{"compound": "Ca₂Pt₃NiSi₄", "space_group": "P4̄m2", "system": "neutral Si interstitial, supercell size: 30 atoms, reference: pure elements", "method": "SevenNet-l3i5 (machine-learned potential)", "ΔE_f [eV]": 1.18}
{"compound": "RbBeF3", "space_group": "P212121", "system": "(001) surface, 12.5 Å film", "method": "HSE06", "calculated band-gap energy [eV]": 8.28}
{"compound": "NbW₄Mo", "space_group": "C2/m", "system": "(100) surface, t_film = 15.5 Å", "method": "PBEsol", "D(E) averaged from about 0.2 eV below to about 0.2 eV above E_F [states/eV per atom]": 0.593}
{"compound": "Ta₃WSe₈", "space_group": "Cm", "system": "freestanding sheet, 2 ML", "method": "HISS", "workfunction [eV]": 5.66}
{"compound": "Hf3PdNi2Al3", "space_group": "P-62m", "system": "(10-10) surface, 12.0 Å film", "method": "r2SCAN", "workfunction [eV]": 4.01}
{"compound": "BeTe", "space_group": "R-3m", "method": "rVV10", "calculated largest gap near E_F [eV]": 1.901, "calculated gap between the highest occupied and lowest unoccupied levels [eV]": 1.901, "lab value": "BeTe (F-43m): band gap = 2.8 eV"}
{"compound": "Ag₂ClF₂", "space_group": "Fddd", "system": "(001) surface, t_film = 4.7 Å", "method": "PBEsol", "D(E) averaged from about 0.2 eV below to about 0.2 eV above E_F [states/eV per atom]": 0.483}
{"compound": "cinnabar-type CdTe", "space_group": "P3121", "system": "Ni substituting for Cd, 1 in 12", "method": "optB88-vdW", "remark": "doubtful: it includes the strain energy of another functional's geometry", "ΔE_sub [eV]": 1.75}
{"compound": "Pt3Cu2Al10", "space_group": "C2/m", "method": "BLYP", "remark": "doubtful: the k-mesh, or the interpolation on it, may be too coarse", "D(E) averaged from about 0.4 eV below to about 0.4 eV above E_F [states/eV per atom]": 0.360}
{"compound": "VSn₃S₄Te₄", "space_group": "P3m1", "system": "P-on-S substitution (site 4 of 4), on 1 of 12 sublattice sites", "method": "r2SCAN+D3(BJ)", "remark": "doubtful: it includes the strain energy of another functional's geometry", "ΔE_sub [eV]": 1.82}
{"compound": "Hf₂NiGeSi", "space_group": "C2/m", "system": "(010) surface, t_film = 7.7 Å", "method": "r2SCAN+rVV10", "D(E) averaged from about 0.2 eV below to about 0.2 eV above E_F [states/eV per atom]": 0.710}
{"compound": "K₂BaCd₂Te₄", "space_group": "C2/m", "system": "(010) surface, t_film = 9.2 Å", "method": "HSE06", "remark": "doubtful: it includes the strain energy of another functional's geometry", "surface energy [J/m²]": 0.38}
{"compound": "Sc₃GaCN", "space_group": "P3̄m1", "system": "Cd-on-Ga substitution, on 1 of 6 sublattice sites", "method": "HSE06", "D(E) averaged from about 0.4 eV below to about 0.4 eV above E_F [states/eV per atom]": 0.404}
{"compound": "BaAu₃Ga₂", "space_group": "P6/mmm", "system": "neutral Ba vacancy, supercell size: 36 atoms, reference: pure elements", "method": "HSE06", "remark": "doubtful: it includes the strain energy of another functional's geometry", "ΔE_f [eV]": 1.98}
{"compound": "Mg₂NbRh₄In", "space_group": "P4/mmm", "system": "neutral Nb vacancy, 32-atom supercell", "method": "r2SCAN", "D(E) averaged from about 0.4 eV below to about 0.4 eV above E_F [states/eV per atom]": 0.319}
{"compound": "Ti₄CoNiAl₅", "space_group": "Pm", "method": "PBEsol", "D(E) averaged from about 0.4 eV below to about 0.4 eV above E_F [states/eV per atom]": 0.616, "arithmetic mean of the Voigt and Reuss shear moduli [GPa]": 77.66, "isotropic Young's modulus in the Voigt–Reuss–Hill (VRH) scheme [GPa]": 192.8, "maximum zone-centre phonon frequency ω_max of the modelled cell [1/cm]": 378.8, "alloy formation enthalpy from the P2/m parent compounds Ti₄Co₂Al₅ and Ti₄Ni₂Al₅ [meV atom⁻¹]": -3.136, "Poisson's ratio (Voigt–Reuss–Hill average)": 0.241}
{"compound": "Ba₂PtZn₃Ga₄", "space_group": "P4̄m2", "method": "SOGGA11", "D(E) averaged from about 0.4 eV below to about 0.4 eV above E_F [states/eV per atom]": 0.479}
{"compound": "SrAg₆As₂", "space_group": "P4/mmm", "system": "In-on-Ag substitution (site 1 of 3), on 1 of 24 sublattice sites", "method": "WC", "remark": "doubtful: it includes the strain energy of another functional's geometry", "ΔE_sub [eV]": -0.39}
{"compound": "BaPd₂SnSb", "space_group": "P1̄", "system": "Sr-on-Ba substitution, on 1 of 6 sublattice sites", "method": "r2SCAN", "D(E) averaged from about 0.4 eV below to about 0.4 eV above E_F [states/eV per atom]": 0.488}
{"compound": "LaFeSn₃", "space_group": "I4mm", "system": "Co-on-Fe substitution, on 1 of 5 sublattice sites", "method": "r2SCAN", "D(E) averaged from about 0.4 eV below to about 0.4 eV above E_F [states/eV per atom]": 0.533}
{"compound": "TiV₂Se₆", "system": "Bi-on-vanadium substitution in a sheet, on 1 of 6 sublattice sites", "method": "PBEsol", "workfunction [eV]": 5.24}
{"compound": "Ag₂SnSe₃", "space_group": "Cmc2₁", "system": "(010) surface, t_film = 11.0 Å", "method": "r2SCAN+D3(BJ)-ATM", "calculated band-gap energy [eV]": 0.87, "lab value": "bulk Ag2SnSe3 (phase not stated): band gap = 0.81 eV (293 K, photoelectric gap, photoconductivity)"}
{"compound": "Ti₂Te₃", "space_group": "R3̄", "system": "P-on-Te substitution, on 1 of 18 sublattice sites", "method": "HSE06", "ΔE_sub [eV]": -0.07}
{"compound": "alumina (Al₂O₃)", "space_group": "P6₃/mmc", "method": "SevenNet-0 (machine-learned potential)", "V/N [Å³/atom]": 9.3, "lab value": "Al2O3 (R-3c): volume = 8.47 Å³/atom (diffraction)"}